DFT results

With RPBE, we obtain for tetragonal Al3PAs2 (space group I-4m2) a static dielectric constant of 11.1.
Calculations on orthorhombic tin difluoride with PBEsol yield a static dielectric constant of 18.0.
Calculations on hexagonal indium scandium oxide InScO3 (space group P6_3/mmc) with PBE yield a static dielectric constant of 16.8.
With LDA, we obtain for trigonal magnesium zinc selenide Mg3ZnSe4 (space group P3m1) a static dielectric constant of 7.9.
With PBEsol, we obtain for tetragonal Zn3SeTe2 (space group I-4m2) (+1.2% uniaxial strain along [001]) (remark: doubtful) a static dielectric constant of 11.4.
Calculations on Sc2InGaO6 (space group R3) with r2SCAN+D3(BJ) yield a static dielectric constant of 16.0.
Calculations on rock-salt MgS (space group Fm-3m) with r2SCAN+D3(BJ)-ATM yield a static dielectric constant of 13.7. Experiment gives MgS (Fm-3m) a static permittivity of 11 (rock salt).
Calculations on wurtzite zinc monosulfide with PBE yield a static dielectric constant of 9.2. In experiments on ZnS (F-43m), the static permittivity is 8.9 (300 K, oscillator fit to infrared reflectivity).